First-principles data

Task: estimate the vdW-DF-cx result for B2 ScRh (space group Pm-3m, No. 221).
Answer: formation energy from the elements -1.02 eV/atom
Measurements on it find a formation enthalpy of -189 kJ/mol.

Task: estimate the B3LYP result for A15 Nb3Pb (space group Pm-3n, No. 223).
Answer: mean atomic volume 19.6 Å^3/atom
In experiments on it, the volume is 18.96 Å³/atom (diffraction).

Q: What does vdW-DF-cx give for Ba6SbB3S12 (space group P21/c)?
A: The calculated minimum direct band gap is 2.46 eV.

Q: What does HSEsol give for Mg10Si3O14(OH)4 (space group Pnn2, No. 34)?
A: The calculated E_gap is 7.19 eV.

Q: What does LDA give for Y3Al5O12 garnet?
A: The isotropic shear modulus is 112 GPa, the isotropic modulus of elasticity E is 282 GPa, the aggregate Poisson's ratio is 0.258, the c11 is 344 GPa, the c12 is 120 GPa and the c13 is 120 GPa.
Experiment gives Y3Al5O12 (Ia-3d) a shear modulus of 115.7 GPa (ceramic), a Young's modulus of 290 GPa (garnet, ceramic, slight Al excess, contains alumina inclusions), a Poisson's ratio of 0.24, a C11 of 333.2 GPa (garnet, single crystal, 298 K) and a C12 of 111 GPa (single crystal, 300 K).

Task: estimate the r2SCAN+rVV10 result for LaPdBi (space group F-43m, No. 216).
Answer: calculated minimum direct band gap 0.71 eV

Q: What does vdW-DF3-opt2 give for ScMn2 Laves phase?
A: The mean atomic volume is 13.6 Å^3/atom.

Q: What does r2SCANh give for wolframite InTaO4 (space group P2/c, No. 13)?
A: The calculated E_gap is 5.18 eV.

Q: What does r2SCAN0 give for sulvanite Cu3NbS4 (space group P-43m, No. 215) (at the r²SCAN equilibrium geometry)?
A: The calculated minimum direct band gap is 3.97 eV.

Q: What does rev-vdW-DF2 give for eulytite (Bi4Si3O12)?
A: The isotropic shear modulus is 52.5 GPa, the isotropic modulus of elasticity E is 125 GPa, the aggregate Poisson's ratio is 0.185, the c11 is 143 GPa, the c12 is 27.5 GPa and the c13 is 27.5 GPa.

Q: What does B3LYP give for hcp Y (space group P63/mmc)?
A: The isotropic shear modulus is 26.1 GPa, the isotropic modulus of elasticity E is 64.2 GPa, the aggregate Poisson's ratio is 0.231, the c11 is 82.6 GPa, the c12 is 28.6 GPa and the c13 is 18.0 GPa.
In experiments on it, the shear modulus is 25.5 GPa (α), the Young's modulus is 66.1 GPa, the Poisson's ratio is 0.265 (hcp), the C11 is 77.9 GPa (hexagonal, single crystal, 298 K, adiabatic), the C12 is 28.5 GPa (single crystal, 300 K) and the C13 is 21 GPa.

Task: estimate the RPBE result for rock salt MgS.
Answer: calculated minimum direct band gap 3.55 eV

Q: What does r2SCANh give for hexagonal CuSe?
A: The calculated E_gap is 0.00 eV.

Task: estimate the revPBE+D3 result for RhGe (space group Pnma).
Answer: mean atomic volume 14.6 Å^3/atom
Measurements on it find a volume of 15.01 Å³/atom (diffraction).

Task: estimate the rev-vdW-DF2 result for hauerite (MnS2).
Answer: lattice parameter along the a axis 5.502 Å
In experiments on it, a = 6.108 Å (C2 (pyrite type), diffraction).

Q: What does r2SCAN+rVV10 give for SrIn2As2 (space group P63/mmc)?
A: The bulk modulus K is 52 GPa.

Task: estimate the r2SCAN with spin-orbit coupling result for tetragonal CsPb2Br5 (at the r2SCAN+rVV10 geometry).
Answer: calculated E_gap 2.82 eV
Experiment gives it an optical gap of 3.4 eV (tetragonal layered, single crystal, UV-vis absorption).

Q: What does PBEsol give for PrRu4P12 (space group Im-3, No. 204)?
A: The bulk modulus K is 180 GPa.
As measured, it has a bulk modulus of 207 GPa (filled skutterudite).

Q: What does LDA give for gamma-CuI (space group F-43m) (remark: without LO-TO splitting)?
A: The highest-frequency Γ mode without LO–TO splitting is 155 cm⁻¹.
Experiment gives it a highest zone-centre phonon of 133 cm⁻¹ (single crystal, 80 K, Raman).

Task: estimate the r2SCAN+rVV10 result for Sn4As3 (space group R-3m, No. 166) (remark: the same as without the splitting, since it is a metal in r²SCAN+rVV10).
Answer: highest Γ-point phonon frequency including LO-TO splitting 172 cm⁻¹

Task: estimate the vdW-DF-cx result for cubic KMnF3 (remark: in its own antiferromagnetic order).
Answer: total magnetic moment per atom 0.00 μB per atom

Task: estimate the optB88-vdW result for IrSi3 (space group P6_3mc, No. 186).
Answer: total magnetic moment per atom 0.00 μB per atom

Q: What does revPBE+D3 give for cubanite (CuFe2S3) (space group Pnma) (remark: D3 may have made this false; it relaxed far from the starting structure)?
A: The mean atomic volume is 15.6 Å^3/atom.
Measurements on it find a volume of 18.68 Å³/atom (diffraction).

Task: estimate the BEEF-vdW, with its ensemble's spread result for C15 LaRh2 (space group Fd-3m).
Answer: formation energy from the elements -0.72 eV/atom

Q: What does vdW-DF3-opt2 give for δ-AuSn?
A: The mean atomic volume is 23.3 Å^3/atom.
In experiments on it, the volume is 22.35 Å³/atom (diffraction).

Task: estimate the LDA result for EuO (space group Fm-3m, No. 225).
Answer: m_spin(Eu) 6.46 μB
In experiments on it, the ordered moment is 6.9 μB (rock salt, for Eu).

Task: estimate the r2SCAN0 result for scheelite-type HfGeO4.
Answer: lattice parameter along the a axis 4.829 Å and lattice parameter c 10.451 Å
As measured, HfGeO4 (I41/a) has a = 4.862, c = 10.497 Å.

Q: What does BEEF-vdW give for H4B2O4 (space group P2_1/c, No. 14)?
A: The lattice parameter along the a axis is 8.160 Å, the unit-cell parameter b is 7.837 Å, the lattice parameter c is 7.394 Å and the unit-cell angle β is 119.59 °.

Task: estimate the MACE-MPA-0 (a learned potential that was trained on PBE), at its own relaxed structure and not DFT's result for zinc blende ZnS.
Answer: mean atomic volume 20.2 Å^3/atom
Experiment gives it a volume of 19.78 Å³/atom (diffraction).

Q: What does LAK give for InI (space group Cmcm, No. 63) (at the r2SCAN+rVV10 geometry)?
A: The calculated E_gap is 1.46 eV.

Task: estimate the LDA result for Ba2CuTeO6 (space group C2/m, No. 12) (remark: in its own antiferromagnetic order).
Answer: total magnetic moment per atom 0.00 μB per atom

Q: What does vdW-DF2 give for dolerophanite (Cu2O(SO4))?
A: The mean atomic volume is 13.0 Å^3/atom.
In the lab, Cu2O(SO4) (C2/m) shows a volume of 11.94 Å³/atom (diffraction).